Computed values

| compound | space group | system | functional | remark | volume per atom [Å³ per atom] | measured |
|---|---|---|---|---|---|---|
| α-tungsten hexachloride | - | - | rVV10 | - | 25.2 | volume 25.50 Å³/atom (diffraction) |
| orthorhombic BaCaO4Sr2 | Cmmm | -0.8% biaxial strain in the (001) plane | DFT (LDA) | - | 16.3 | - |
| orthorhombic Ca2O3Zn | Immm | - | DFT-HSE06 | - | 12.9 | - |
| rhombohedral Ge2LaNbO6 | R3 | - | r2SCAN+rVV10 | - | 14.1 | - |
| trigonal S3Se5W4 | P3m1 | - | GFN1-xTB (tight binding) | doubtful: it relaxed to a cell whose proportions differ from the given one's by over 8% | 18.1 | - |
| tetragonal sodium tetraiodoaluminate | I-4 | - | SG4 | doubtful: it relaxed to a cell whose proportions differ from the given one's by over 8% | 49.2 | NaAlI4 (Pnma): volume 41.29 Å³/atom (diffraction) |
| monoclinic AlAs3In3Sb | Pm | - | DFT (LDA) | - | 27.7 | - |
| orthorhombic lithium hafnate | Cmmm | - | TPSS | - | 10.6 | - |
| tetragonal Hg2Mg2Se3Te | P-4m2 | - | DFT-PBEsol | - | 28.8 | - |
| tetragonal PdTaTi2 | P4/mmm | - | DFT-r2SCAN | - | 16.4 | - |
| cubic AuCuSn | F-43m | - | DFT-PBEsol | - | 18.6 | - |
| fergusonite lanthanum niobate | C2/c | - | PET-OMat-S+D3(BJ) (machine-learned potential) | - | 14.0 | volume 13.95 Å³/atom (diffraction) |
| MgS2 | Pnnm | - | HISS+SOC | - | 19.2 | - |
| tetragonal Bi2KMg4Sb | P4/mmm | +2.4% uniaxial strain along [001] | DFT-PBEsol | - | 31.2 | - |
| monoclinic Cu2NiSn4 | C2/m | -1% uniaxial strain along [001] | DFT-PBEsol | - | 18.5 | - |
| gamma-N3Nb4 | I4/mmm | - | r2SCAN+SOC | - | 11.9 | - |